Ba2 Hf1 O6 Zr1 (Fm-3m) by RS-DDH -> computed direct band gap 5.287 eV
Ga4PAs3 (I-42m), on the lattice of Al4PAs3 by r2SCAN+D3(BJ) -> computed direct band gap 1.292 eV; vs measured: Ga4PAs3 (alloy, F-43m): band gap = 1.72 eV (film, photoluminescence)
wulfenite (lead molybdate), 9 GPa by HSE06 -> computed direct band gap 3.282 eV
Ba1 Mg2 N2 (P-3m1), 9 GPa by r2SCAN0 -> computed direct band gap 3.111 eV
As1 Ga1 Sr1 (P3m1) by HSE06 -> computed direct band gap 0.914 eV
Zn3CdSSeTe2 (Cm) by HSE06 -> computed direct band gap 1.678 eV
Br3 Ca1 (P-1) by SOGGA11-X -> computed direct band gap 4.826 eV
Ba3 Nb2 O9 Sr1 (P-3m1), +3% uniaxial deformation along [11-20] by DD-RSH-CAM -> computed direct band gap 5.654 eV